| crystal | symmetry | system | theory | remark | result | lab value |
|---|---|---|---|---|---|---|
| ScIn5Y2N8 | Pm, No. 6 | - | PET-OMat-S (machine-learned potential) | - | shear sound speed (polycrystalline) 3.548 km/s; θD^el 495.7 K | - |
| tetragonal SiS2 | I-42d | - | DFT (PBE) | - | ΔEf -0.63 eV/atom | SiS2 (Ibam): formation enthalpy -250 kJ/mol (298 K, thermochemical tables) |
| Sb2Te3 | R-3m, No. 166 | 2D slab, 3L | PBE+D3(BJ) | - | ionization potential (IP) 4.56 eV | - |
| sillimanite (Al2SiO5) | Pnma | - | HSE06@PBE | - | calculated largest gap near EF 7.087 eV; calculated energy of the lowest unoccupied state relative to the highest occupied state 7.087 eV | band gap 9.1 eV (single crystal, XPS valence edge plus core-level electron energy loss onset) |
| graphite (C) | P63/mmc, No. 194 | 2D slab, number of layers: 1 | rev-vdW-DF2 | - | lowest optical phonon frequency at Γ (imaginary shown as negative) 866.4 cm-1 | - |
| ε-FeSi | P213 | - | PET-MAD-S 1.6 (machine-learned potential) | - | V/N 10.7 Å^3/atom | - |
| ThWB4 | Cmmm, No. 65 | - | r²SCAN+SOC | - | electronic DOS in a window of about ±0.4 eV centered on the Fermi energy 0.300 states/eV per atom | - |
| Ag2PdSn(11-20) surface | P3m1, No. 156 | 4.6 Å thick film | DFT (r2SCAN) | doubtful | electronic DOS in a window of about ±0.2 eV centered on the Fermi energy 0.447 states/eV per atom | - |
| BaSeO3(010) surface | P21/m, No. 11 | 8.5 Å thick film | DFT (PBE) | doubtful: it includes the strain energy of another functional's geometry | surface energy 0.44 J m⁻² | - |
| CoCu3(001) surface | Cmcm, No. 63 | 3.5 Å thick film | MEAM (force field) | - | surface energy 1.46 J m⁻² | - |
| Hf3InN4 | Pm-3m, No. 221 | substitutional Mn on the In site, substituted fraction x = 1/4 | DFT (PBEsol) | - | electronic DOS in a window of about ±0.4 eV centered on the Fermi energy 0.244 states/eV per atom; spin polarization near the Fermi level -15.24 %; net magnetic moment of the simulation cell (spin only) 4.218 μ_B; maximum site-projected spin moment 3.529 μ_B | - |
| InTe(001) surface | Fm-3m, No. 225 | 9.2 Å thick film | DFT (PBEsol) | - | E_vac − EF 4.41 eV | - |
| TiNbO4 | I-4m2, No. 119 | - | DFT (PBEsol) | - | V/N 12.1 Å^3/atom | - |
| tetragonal YOCl(100) surface | P4/nmm, No. 129 | 9.8 Å thick film | DFT (PBE) | - | surface energy 0.71 J m⁻² | - |
| TiPb2S6 | P-3m1 | In substituting for Pb, 1 in 8 | PBE+D3(BJ) | doubtful | net magnetic moment of the simulation cell (spin only) 0.415 μ_B; maximum site-projected spin moment 0.019 μ_B | - |
| SnSiO4 | C2221 | (110) surface, 5.1 Å film | DFT (r2SCAN) | - | ionization potential (IP) 8.61 eV | - |
| SnGe(100) surface | C2/m, No. 12 | 16.1 Å thick film | PW91 | - | calculated VBM–CBM gap 0.00 eV | - |
| Ge7Si | P3m1, No. 156 | substitutional P on the Si site, substituted fraction x = 1/4 | DFT (PBE) | - | lattice parameter along the a axis 4.062 angstrom; cell length c 13.19 angstrom; mean dopant-site bond length (CN = 4) 2.482 angstrom; relative change in volume per atom 0.375 % | - |
| MoWTe4 | - | 2D slab | DFT (PBEsol) | - | ω_max(Γ) of the simulation cell 287.6 cm-1 | - |
| HfTiC2 | R-3m, No. 166 | neutral Hf on the Ti site, vs. pure elements, 28 atoms/cell | DFT (r2SCAN) | - | E_form -0.19 eV | - |
| CoCu(11-20) surface | P-6m2, No. 187 | 6.1 Å thick film | DFT (PBEsol) | - | net spin moment 0.86 μ_B/atom | - |
| PtInGa | F-43m | (110) surface, 8.7 Å film | DFT (PBEsol) | - | E_vac − EF 4.43 eV | - |
| CdCl2 | - | neutral vacant Cd site in a sheet, biaxial strain ε∥ = +0.8%, cell size 36 atoms | HSEsol | - | conduction band minimum below the vacuum level 8.58 eV | - |
| zinc-blende InAs(110) surface | - | 13.1 Å thick film | RPBE | doubtful: it includes the strain energy of another functional's geometry | surface energy 0.35 J m⁻² | surface energy 0.43 J/m² (single crystal, (110) face, indentation) |